When a chromium dopant on an aluminum site in AlTi2C MAX phase (1/8 substitution) is calculated with HSE, the density of states within about 0.4 eV of the Fermi level is 0.349 states/eV per atom, the spin polarisation near the Fermi level is 4.20 %, the net spin moment of the cell is 3.705 μB and the largest spin moment on one atom is 3.984 μB.
When CoCaOS (P63mc) is measured, the ordered moment is 2.72 μB (for Co, 8 K, neutron powder diffraction). When CoCaOS (Cmc21) is calculated with r²SCAN, the largest spin moment on one atom is 2.253 μB.
When a neutral Si interstitial in Zr2IrPt3Si4 (P-4m2) (40-atom cell, from the pure elements) is calculated with GGA-PBEsol, the defect formation energy is 3.21 eV.
When a copper dopant on a nickel site in NiRu3 (P-6m2) (1/9 substitution) is calculated with r2SCAN+rVV10, the density of states within about 0.4 eV of the Fermi level is 0.939 states/eV per atom.